First-principles data

We ran r2SCAN on a neutral S-site vacancy (VS) in Ag<sub>2</sub>SrGeS<sub>4</sub> (space group I222) and found that its vacancy-induced change in total magnetic moment is 0.00 μB. When Ru<sub>9</sub>CoTc<sub>3</sub> (space group Pm) is calculated with r2SCAN, the formation enthalpy is 0.15 eV atom⁻¹. We ran HSE06 on wurtzite GaN (space group P6<sub>3</sub>mc) and found that its formation enthalpy is -0.56 eV atom⁻¹. Experiment gives it a formation enthalpy of -160 kJ/mol. We ran r2SCAN on Au<sub>2</sub>Mg (space group I4/mmm) and found that its total magnetic moment per atom is 0.00 μB per atom. When W<sub>2</sub>BiAgO<sub>8</sub> (space group C2/m) is calculated with r2SCAN+rVV10, the electron effective mass is 1.89 m_0. When Nb<sub>2</sub>Y<sub>2</sub>C<sub>3</sub> (space group R-3m) is calculated with r2SCAN, the weighted surface energy γ̄ (Wulff shape) is 1.11 J m⁻², the particle flatness (Wulff model) is 1.315, the Wulff shape elongation is 1 and the nanoparticle formation energy (size 5 nm) is -0.393 eV atom⁻¹. When MgSO4·H2O (space group C2/c) is calculated with r2SCAN+rVV10, the bulk modulus B<sub>0</sub> is 62 GPa. Experimentally, it has a bulk modulus of 48.1 GPa (high-pressure XRD). When Ga<sub>2</sub>Ca<sub>3</sub>O<sub>6</sub> (space group I4/mmm) is calculated with r2SCAN, the volume per atom is 12.2 Å3/atom. We ran r2SCAN on Mn13Fe2 (space group C2/m) and found that its shear modulus G is 50 GPa and its elastic modulus is 126 GPa. We ran r2SCAN on Zn<sub>9</sub>Pd<sub>2</sub>Ce (space group I4<sub>1</sub>/amd) and found that its theoretical electronic band gap is 0.00 eV. We ran r2SCAN+rVV10 on the (102) face of ordered ZnTe<sub>0.25</sub>Se<sub>0.75</sub> (space group I-42m) and found that its E<sub>vac</sub> − E<sub>VBM</sub> is 5.79 eV. We ran HSE06+D3 on SrGeSe2 (space group P21/c) and found that its formation enthalpy is -1.29 eV atom⁻¹. We ran r2SCAN on BiGd<sub>2</sub>N (space group P4/nmm) and found that its bulk modulus B<sub>0</sub> is 72 GPa. We ran r2SCAN on the (01-12) face of NiZn<sub>9</sub>Mg<sub>17</sub>O<sub>27</sub> (space group R3m) and found that its surface energy σ is 0.99 J m⁻². We ran r2SCAN on Sm<sub>3</sub>SbO<sub>7</sub> (space group Cmcm) and found that its formation enthalpy is -3.17 eV atom⁻¹. We ran r2SCANh on Sc7In24AlS48 (space group R3) and found that its theoretical electronic band gap is 2.44 eV. We ran HSE06+D3 on alpha-SeO<sub>2</sub> and found that its theoretical electronic band gap is 5.19 eV. We ran r2SCAN0 on AgCa<sub>8</sub>Sr<sub>23</sub>O<sub>32</sub> (space group P4/mmm) (remark: the magnetic order is undecided) and found that its total magnetic moment per atom is 0.02 μB per atom. When CdRe<sub>8</sub>Ce<sub>8</sub>Ca<sub>7</sub>H<sub>48</sub> (space group F-43m) is calculated with r2SCAN+U, the theoretical electronic band gap is 1.38 eV. When ThTl<sub>2</sub>Se<sub>3</sub> (space group P2<sub>1</sub>/m) is calculated with r2SCAN+rVV10, the formation enthalpy is -1.25 eV atom⁻¹. When β-GaS (space group P6<sub>3</sub>/mmc) is calculated with r2SCAN+rVV10, the Wulff shape elongation is 1, the particle flatness (Wulff model) is 6.66, the proportion of the equilibrium particle surface occupied by the dominant facet type is 71 %, the weighted surface energy γ̄ (Wulff shape) is 0.31 J m⁻², the nanoparticle formation energy (size 5 nm) is -0.683 eV atom⁻¹ and the degree of sphericity of the equilibrium crystal habit is 0.55. We ran PBEsol on the (0001) face of CoW (space group P6<sub>3</sub>/mmc) (NSP calculation) and found that its electron work function is 4.73 eV. We ran band alignment (HSE06, as a correction to r2SCAN+rVV10) on the (010) face of AlCuTeS (space group Cc) and found that its lower of the HSE06 electron and hole injection barriers from CdTe is 0.18 eV, its hybrid-functional (HSE06) hole barrier ΔE<sub>v</sub> from CdTe for the most stable surface is 0.18 eV and its HSE06 conduction band offset relative to CdTe for the most stable surface is 0.76 eV. When the (001) face of VTiB<sub>2</sub> (space group Amm2) is calculated with r2SCAN, the surface energy σ is 2.93 J m⁻².